## hexagonal CaNi5 (P6/mmm)
r2SCAN results
volume: 13.3 Å³ per atom

## tetragonal Sr2Mn2PdSb4 (P4mm)
r2SCAN results
volume: 26.2 Å³ per atom

## orthorhombic Gd2Co5B4 (Fmmm)
r2SCAN results
volume: 11.3 Å³ per atom

## rhombohedral ZrSnF6 (R-3)
r2SCAN+U results
volume: 20.7 Å³ per atom
measured: ZrSnF6 (P2/c): volume 13.83 Å³/atom (295 K, diffraction)

## triclinic Na3Mn2Sb3O12 (P1)
r2SCAN+U results
volume: 12.1 Å³ per atom

## rhombohedral BaSrNF (R3m)
r2SCAN results
volume: 20.8 Å³ per atom

## monoclinic copper hydroxyfluoride (Cu(OH)F) (Pc)
r2SCAN+rVV10 results
volume: 8.9 Å³ per atom
measured: Cu(OH)F (P21/c): volume 9.87 Å³/atom (diffraction)

## tetragonal Cu3PdO4 (P4_2/m)
r2SCAN results
volume: 10.4 Å³ per atom

## Ta4CrB3 (I4/mcm)
r2SCAN results
volume: 12.3 Å³ per atom

## orthorhombic BaYCuSe3 (Cmcm)
r2SCAN+rVV10 results
volume: 25.5 Å³ per atom

## tetragonal RbNiO2 (I-42d)
r2SCAN+rVV10 results
volume: 15.6 Å³ per atom

## rhombohedral SiOTe (R-3)
PBE results
volume: 30.0 Å³ per atom

## triclinic Na2Ir(OH)6 (P-1)
r2SCAN+rVV10 results
volume: 8.9 Å³ per atom

## tetragonal Nd2MgO2Se2 (P4_2/nmc)
PBE results
volume: 21.4 Å³ per atom

## K2CS3 (C2/c)
r2SCAN results
volume: 32.4 Å³ per atom

## SiH3Br (Cmc21)
PBE+D3 results
volume: 17.0 Å³ per atom

## orthorhombic Li4Rh3Ge (Pmn2_1)
r2SCAN results
volume: 13.2 Å³ per atom

## cubic TiPtPb (F-43m)
r2SCAN results
volume: 20.8 Å³ per atom

## triclinic AuPS4 (P-1)
PBE results
volume: 36.0 Å³ per atom

## tetragonal KBa2SnS4Cl (I4/mcm)
PBE results
volume: 30.3 Å³ per atom

## Mn2OF2 (Cc)
r2SCAN results
volume: 12.4 Å³ per atom

## tetragonal LaMnCuGa2 (I-4m2)
r2SCAN results
volume: 19.4 Å³ per atom

## orthorhombic YIrSi (Pnma)
PBE results
volume: 18.1 Å³ per atom

## Rb2ReBr6 (Fm-3m)
r2SCAN+rVV10 results
volume: 31.4 Å³ per atom

## KTlO (C2/m)
rev-vdW-DF2 results
volume: 23.4 Å³ per atom
measured: volume 23.41 Å³/atom (diffraction)

## monoclinic PtAuF6 (C2/m)
r2SCAN results
volume: 15.1 Å³ per atom

## tetragonal NaLa2Sb4 (P-4m2)
PBE results
volume: 33.4 Å³ per atom

## cubic Sr3EuO4 (Pm-3m)
r2SCAN results
volume: 17.0 Å³ per atom

## tetragonal CoScI4F (P-42c)
r2SCAN+U results
volume: 36.7 Å³ per atom

## coffinite (uranium(IV) silicate)
r2SCAN results
volume: 12.7 Å³ per atom
measured: volume 12.77 Å³/atom (diffraction)

## monoclinic HPO3 (P2_1)
r2SCAN+D4 results
volume: 10.9 Å³ per atom

## Tl3Zr2Br9 (P63/m)
rev-vdW-DF2 results
volume: 31.8 Å³ per atom